1. hcp Cd: vdW-DF-C09 volume 20.0 Å³/atom; vs expt.: volume 21.59 Å³/atom (diffraction)